C16 Zr2Ni, under biaxial strain of +1% in the (001) plane by EAM (force field) -> volume 17.9 Å³/atom; vs experimental value: unstrained Zr2Ni (I4/mcm): volume = 18.32 Å³/atom (diffraction)
rutile MgF2 (space group P42/mnm), -1.5% biaxial strain in the (001) plane by DFT-PBE -> volume 11.0 Å³/atom; vs experimental value: unstrained MgF2 (P42/mnm): volume = 10.87 Å³/atom (diffraction)
ordered Ga0.5Al0.5N (space group No. 156) by DFT-PBEsol -> calculated band gap 2.84 eV
Y6InAlN8 (space group No. 12), -0.75% [100] uniaxial strain by HSE06+D3(BJ)-ATM -> calculated smallest direct gap 1.815 eV
KLiBr3 (space group No. 161), at the lattice parameters of KAgBr3 by LAK -> density of states within about 0.2 eV of the Fermi level 1.393 states/eV per atom
fergusonite yttrium niobate (space group No. 15) by MACE-MPA-0 (machine-learned potential) -> energy relative to the P2/c structure -5.51 meV/atom
Sc2GaAlO6 (space group No. 8), -3% [010] uniaxial strain by DFT-r2SCAN -> longest distance from Sc to its first shell of neighbours 2.226 Å, mean transverse strain 0.627 %
wurtzite AlP (space group P63mc), +1.12% shear strain between [11-20] and [0001] by DFT-PBEsol -> energy relative to the unstrained cell 0.287 meV/atom, shear stress 0.402 GPa
SnSi5C6 (space group No. 156) by HSE06@PBE -> calculated smallest direct gap 2.896 eV
Cu6Ir3Pt (space group No. 187), at p = 8 GPa by r2SCAN+SOC -> density of states within about 0.2 eV of the Fermi level 0.808 states/eV per atom
In3Pb2Se2 (space group No. 166) by DFT-r2SCAN -> volume 27.9 Å³/atom
Ni3In2PBr (space group No. 160), under biaxial strain of +2% in the (0001) plane by DFT (LDA) (remark: doubtful) -> mean in-plane stress, positive in tension 2.821 GPa
GaAl3N4 (space group P-43m) by DFT-PBE -> lattice constant a 4.437 Å, density 3.929 g/cm³, mean distance to the nearest neighbour 1.914 Å, shortest distance from N to its first shell of neighbours 1.906 Å, longest distance from N to its first shell of neighbours 1.968 Å
MnFePd6 (space group No. 225) by PET-OMat-S (machine-learned potential) -> bulk modulus 153 GPa
stannic oxide (space group No. 154), at the lattice parameters of TiO2 by DFT-PBE (remark: without LO-TO splitting) -> highest zone-center phonon frequency 768 cm-1; vs experimental value: unstrained SnO2 (rutile, P42/mnm): highest zone-centre phonon = 779.5 cm⁻¹ (powder, 80 K, Raman spectroscopy)
columbite titania by MACE-MPA-0 (machine-learned potential) -> volume 10.6 Å³/atom; vs experimental value: TiO2 (P42/mnm): volume = 10.40 Å³/atom (diffraction)